crystal	space group	case	lab value	theory	remark	result
Sr2TiNbO6	P4/mmm, tetragonal	+3% shear, axes [110] and [001]	-	PBE	-	electronic DOS in a window of about ±0.2 eV centered on the Fermi energy 0.194 states/eV per atom
CuAu-ordered In0.5Ga0.5Sb	-	+1.6% [100] uniaxial strain, lateral dimensions fixed	-	PET-OMat-S (machine-learned potential)	-	strain energy 1.871 meV per atom; σ (uniaxial, tension positive) 1.099 GPa
CdMnBi2	P4/nmm, tetragonal	-	-	PBE	not the ground state	electronic DOS in a window of about ±0.2 eV centered on the Fermi energy 0.643 states/eV per atom; spin polarisation in the vicinity of the Fermi level -33.97 %; maximum local spin moment 3.862 μB
Sn4Hf3GeN8	Pm	+0.5% biaxial strain in the (100) plane	-	LDA	-	lattice parameter a 5.316 Å; unit-cell edge length b 5.868 Å; c lattice constant 7.983 Å; calculated density 7.968 g/cm^3; average nearest-neighbor distance 2.016 Å; minimum distance from Sn to its nearest neighbors 2.172 Å
BC8 elemental silicon	-	-	volume 18.26 Å³/atom (diffraction)	optB86b-vdW	-	volume per atom 18.4 Å³/atom
MoCo2	Fd-3m, cubic	-	-	LAK	-	magnetization M 1.45 μ_B/atom
LiAgNb2O6	R3	-	-	GLLB-SC	-	calculated band-gap energy 4.76 eV
ordered Sc0.375Ga0.25Al0.375N	Pm, monoclinic	-	-	PBEsol	-	CBM effective mass 0.30 m0
ordered Cs0.5Rb0.5SrI3	P4/mmm, tetragonal	pressure: 1 GPa	-	PBE	-	calculated band-gap energy 3.60 eV
ordered Zn3Mo0.5W0.5N4	Pm, monoclinic	(010)-plane biaxial strain: +1.5%	-	r2SCAN	doubtful	CBM effective mass 1.61 m0
Cs2SnI6	Fm-3m	+2% uniaxial strain along [111]	-	PBE	without LO-TO splitting	highest-frequency Γ mode without LO–TO splitting 150 cm⁻¹
AlSb (aluminium antimonide)	P63/mmc, hexagonal	-	-	r2SCAN	-	electronic DOS in a window of about ±0.2 eV centered on the Fermi energy 0.571 states/eV per atom
AuScCl4	C2/m	-	-	PET-MAD-S 1.6+D3(BJ) (machine-learned potential)	without LO-TO splitting	highest-frequency Γ mode without LO–TO splitting 322 cm⁻¹
ordered Hf0.5Zr0.5MoSi	Pmc21, orthorhombic	(001)-plane biaxial strain: -0.8%	-	r2SCAN	-	electronic DOS in a window of about ±0.4 eV centered on the Fermi energy 0.417 states/eV per atom; strain energy 2.386 meV per atom; average in-plane stress (tensile positive) -2.779 GPa
MoPb2	P6222, hexagonal	-	-	r2SCAN	-	bulk modulus K 99 GPa
AlNO4	P3121, trigonal	+3% shear, axes [0001] and [1-100]	-	PBEsol	doubtful	hole effective mass m_h* harmonically averaged over directions 5.223 m0